{"formula": "Ag₂Cu₆IrPt", "sg": "No. 6", "xc": "r2SCAN meta-GGA", "average volume per atom [Å³ per atom]": 13.5}
{"formula": "AsLiSn", "sg": "No. 186", "xc": "PET-OMAD-S (machine-learned potential)", "remark": "doubtful: it relaxed to a cell whose proportions differ from the given one's by over 8%", "frequency of the lowest Γ-point optical mode (negative values denote imaginary frequencies) [1/cm]": 70.06}
{"formula": "Ni6Zn2N", "sg": "Fm-3m", "xc": "DFT (PBEsol)", "intrinsic resistivity at 300 K [μΩ cm]": 33.5}
{"formula": "FO₄Sb₂Tl", "sg": "No. 12", "xc": "mTASK", "effective mass of electrons [m_0]": 0.75}
{"formula": "MnS₂Zn", "sg": "No. 115", "xc": "rVV10", "highest phonon frequency at q = 0 for the cell used in the calculation [1/cm]": 291.4, "maximum atom-resolved spin moment [μ_B]": 3.949, "harmonic average of the effective mass of holes over crystal directions [m_0]": 1.753, "Voigt–Reuss–Hill shear modulus [GPa]": 17.52, "VRH Young's modulus [GPa]": 44.02, "polycrystalline Poisson's ratio ν (Hill average)": 0.256}
{"formula": "Ag2CO3", "sg": "P21/m", "case": "+1.5% shear strain between [001] and [010]", "xc": "vdW-DF", "E(ε) − E(0) [meV per atom]": 0.218, "shearing stress [GPa]": 0.331}
{"formula": "InAsO3", "sg": "R3m", "xc": "rSCAN", "theoretical smallest direct gap [eV]": 3.793}
{"formula": "HfPtZn", "sg": "No. 63", "xc": "SevenNet-l3i5 (machine-learned potential)", "Voigt–Reuss–Hill shear modulus [GPa]": 36.87, "VRH Young's modulus [GPa]": 101.7, "polycrystalline Poisson's ratio ν (Hill average)": 0.379, "longitudinal sound velocity v_l (polycrystalline) [km/s]": 3.671, "isotropic aggregate V_S [km/s]": 1.621, "elastic-constant Debye temperature T_D [K]": 210.6}
{"formula": "AlCuNiTi", "sg": "No. 216", "case": "+0.5% isotropic strain within the (001) plane", "xc": "EAM (force field)", "frequency of the lowest Γ-point optical mode (negative values denote imaginary frequencies) [1/cm]": 161.5}
{"formula": "ordered Sn₀.₇₅Ge₀.₂₅S₀.₅Se₁.₅", "sg": "No. 156", "case": "+1.2% axial strain in the [11̄00] direction", "xc": "SevenNet-0+D3(BJ) (machine-learned potential)", "frequency of the lowest Γ-point optical mode (negative values denote imaginary frequencies) [1/cm]": 11.60}
{"formula": "O₄PtZr", "sg": "No. 109", "xc": "HSE06 hybrid DFT", "crystallographic density D_x [g cm⁻³]": 8.235, "average nearest-neighbor distance [Å]": 2.000, "cell length a [Å]": 6.670, "lattice parameter c [Å]": 6.351, "average Zr-site bond length (6 nearest neighbors) [Å]": 2.076}
{"formula": "CuAu-type copper indium disulfide", "case": "ε_biax = +3% in the (110) plane, all other strains zero", "xc": "DFT-LDA", "remark": "without LO-TO splitting", "ω_max(Γ) [1/cm]": 289, "lab value": "unstrained CuInS2 (I-42d): highest zone-centre phonon 328 cm⁻¹ (infrared spectroscopy)"}